LuIn₃(111) surface (Pm-3m), 5.2-Å-thick slab by DFT (PBEsol) → surface energy per unit area 0.89 J/m2
Si₃CGe₂ (I-4m2), neutral C-on-Ge antisite, calculated in a cell of 30 atoms by revPBE → density of states within about 0.4 eV of the Fermi energy 0.100 states/eV per atom
Ti3NbAl2C2 (P3m1), B substituting for C (next to 6 Ti), 1 in 8 by DFT (PBE) → substitution energy 1.47 eV
Ta₂PdSe₆ (C2/m) by optB88-vdW → calculated band gap 0.00 eV; vs measured: band gap = 0 eV (a metal, no gap)
ordered W₀.₅Mo₀.₅N(11-20) surface (P3m1), 7.3-Å-thick slab by DFT (PBEsol) → average nearest-neighbor distance 1.977 Å, film thickness (nucleus to nucleus) 6.166 Å, shortest interatomic distance d_min 1.927 Å
YLuO₃ (R32), neutral O vacancy (site 2 of 2), pure-element reservoirs, 30-atom supercell by MACE-MPA-0 (machine-learned potential) → defect formation energy 6.51 eV
RhCo₂NiAl₄ (P4/mmm) by LAK → magnetic moment per atom 0.19 μB per atom
rhombohedral LiNbO₃ (R3c) by DFT (r2SCAN) (remark: doubtful: it includes the strain energy of another functional's geometry) → formation energy per atom -2.86 eV atom⁻¹; vs measured: formation enthalpy = -1342 kJ/mol (rhombohedral, powder, 298 K, oxide melt solution calorimetry with thermochemical cycle)
ZrCl, S substituting for Cl in a sheet, 5.56% S by DFT (PBEsol) → density of states within about 0.4 eV of the Fermi energy 0.195 states/eV per atom
WS₂, neutral S vacancy in a sheet, calculated in a cell of 36 atoms by revTPSS → IP 5.72 eV
TiVMnCo (P4mm) by DFT (PBEsol) → volume per atom 12.1 Å^3/atom
ordered In₀.₅Ga₀.₅Se₀.₇₅Te₀.₂₅ (P3m1), neutral Te-on-Se antisite (site 3 of 3), pure-element reservoirs, 32-atom supercell by PBE+D3(BJ) → defect formation energy 0.40 eV
InBP₂ (R3m) by SCAN (remark: doubtful: the average over energy may be far from the value at the Fermi level itself, and can even change the other way) → density of states within about 0.4 eV of the Fermi energy 0.048 states/eV per atom
NaSr₂LaTi₄O₁₂ (P-42m), neutral Ti-on-Sr antisite (20-fold site), pure-element reservoirs, 40-atom supercell by DFT (PBE) → defect formation energy 3.42 eV
FeSe (P63/mmc), (10-10) surface, 12.9 Å film by DFT-LDA → magnetic moment per atom 0.91 μB per atom
hcp Zn (P6₃/mmc) by DFT (r2SCAN) → density of states within about 0.4 eV of the Fermi energy 0.167 states/eV per atom
Y₉ScIn₂N₁₂ (C2/m) by DFT (PBE) → calculated band gap 0.78 eV
orthorhombic PdS₂ (Pbca), nanosheet, thickness of 2 layers by r2SCAN+rVV10 → electron affinity 4.50 eV
MnS (I-4m2), neutral S interstitial, 32-atom cell, Mn-rich by SevenNet-0 (machine-learned potential) (remark: doubtful) → defect formation energy 1.96 eV
Zn₃S₂Se (Cm), Sb substituting for S (site 1 of 4), 12.5% Sb doping by DFT (r2SCAN) → calculated largest energy gap near the Fermi level 1.372 eV, calculated HOMO-LUMO gap 0.000 eV
LuBa2Cu3O6 (P4/mmm), (101) surface, 3.6 Å film by r2SCAN+D4 → density of states within about 0.2 eV of the Fermi energy 1.067 states/eV per atom
LaAlSe₃ (R3c) by DFT (PBE) → hole effective mass m_h* harmonically averaged over directions 0.927 m_e
NaAgCl2 (P2/m), neutral Cl vacancy (site 3 of 4), 24-atom cell, from the pure elements by PET-OMat-S (machine-learned potential) → defect formation energy 2.76 eV
ordered Sn₀.₅Si₀.₅O₂ (Cmmm), N substituting for O (3-fold site), site fraction 1/16 by DFT (PBE) → substitution energy 4.47 eV
MgSnO₂ (Cm), F substituting for O (site 5 of 6), site fraction 1/16 by r2SCAN+D3(BJ) → cell parameter a 11.95 Å, b-axis lattice constant 7.721 Å, c-axis lattice parameter 6.057 Å, mean distance between the dopant and its 4 nearest neighbours 2.315 Å, change in cell volume per atom 1.821 %
TaTe4 (P4/mcc), (100) surface, 6.6 Å film by DFT (PBE) → surface energy per unit area 0.10 J/m2
delafossite LaCuO₂, Y substituting for La, site fraction 1/8 by B3LYP → calculated largest energy gap near the Fermi level 4.393 eV, calculated HOMO-LUMO gap 4.393 eV
SrNi₂As₂ (I4/mmm) by DFT (PBE) → density of states within about 0.2 eV of the Fermi energy 0.647 states/eV per atom
TiTaSi₄ (F222) by DFT (PBE) → density of states within about 0.2 eV of the Fermi energy 0.262 states/eV per atom
TiAuCu₂(110) surface (P4/mmm), 6.7-Å-thick slab by DFT (PBEsol) → average nearest-neighbor distance 2.599 Å, film thickness (nucleus to nucleus) 4.442 Å, shortest interatomic distance d_min 2.571 Å
SnPtS₂Se₂ (C2/m), nanosheet, thickness of 2 layers by optB86b-vdW → calculated band gap 0.73 eV
rock-salt PbS(110) surface, 6.3-Å-thick slab by MACE-MPA-0 (machine-learned potential) → surface energy per unit area 0.48 J/m2